{"formula": "cubic CaSiO3 perovskite", "sg": "Pm-3m", "xc": "HSE06", "theoretical band gap E_g [eV]": 5.89}
{"formula": "orthorhombic VOBr", "sg": "Pmmn", "xc": "HSE06", "theoretical band gap E_g [eV]": 2.80}
{"formula": "triclinic Al7SbSi16O48", "sg": "P1", "xc": "HSE06", "theoretical band gap E_g [eV]": 5.56}
{"formula": "rhombohedral BiTbSe3", "sg": "R3m", "xc": "r2SCAN+rVV10", "remark": "4f levels left out", "theoretical band gap E_g [eV]": 1.36}
{"formula": "Ho2Pd2Pb", "sg": "P4/mbm", "xc": "r²SCAN", "remark": "4f levels left out", "theoretical band gap E_g [eV]": 0.00}
{"formula": "orthorhombic Rb3AsS4", "sg": "Pnma", "xc": "HSE06", "theoretical band gap E_g [eV]": 3.32}
{"formula": "monoclinic ZrTlKS3", "sg": "P21/m", "xc": "r2SCAN+rVV10", "theoretical band gap E_g [eV]": 1.26}
{"formula": "tetragonal Zn2CdMg2S5", "sg": "I-4m2", "xc": "HSE06", "theoretical band gap E_g [eV]": 3.36}
{"formula": "zircon-type VLaO4", "xc": "HSE06", "theoretical band gap E_g [eV]": 4.68, "lab value": "VLaO4 (monoclinic monazite, P21/c): band gap = 3.5 eV (powder)"}
{"formula": "monoclinic Sn4CdPb11Te16", "sg": "Cm", "case": "no spin", "xc": "HSEsol", "theoretical band gap E_g [eV]": 0.06}
{"formula": "monoclinic Al31Ge16BiS16", "sg": "P2", "xc": "r2SCANh", "theoretical band gap E_g [eV]": 1.46}
{"formula": "LaYIn6", "sg": "P4/mmm", "xc": "r²SCAN", "theoretical band gap E_g [eV]": 0.00}
{"formula": "monoclinic YKGeS4", "sg": "P21", "xc": "HSE06", "theoretical band gap E_g [eV]": 3.52, "lab value": "band gap = 3.15 eV"}
{"formula": "orthorhombic ZnSrO2", "sg": "Pnma", "xc": "DD-r2SCANH with spin-orbit coupling", "theoretical band gap E_g [eV]": 5.00, "lab value": "ZnSrO2 (Pnma): band gap = 3.95 eV (nanostructure, optical absorption edge)"}
{"formula": "monoclinic Sn2Mn3Cu3Li4O16", "sg": "Cm", "xc": "r2SCAN+U", "theoretical band gap E_g [eV]": 0.25}
{"formula": "orthorhombic ZnAg2GeS4", "sg": "Pmn21", "xc": "HSE06", "theoretical band gap E_g [eV]": 1.89, "lab value": "ZnAg2GeS4 (tetragonal, I-42m): band gap = 2.5 eV"}